Simulation summary

formula	symmetry	measured	method	average volume per atom [Å^3/atom]
FHMgO	Pnma	volume = 9.10 Å³/atom (diffraction)	HSE	9.1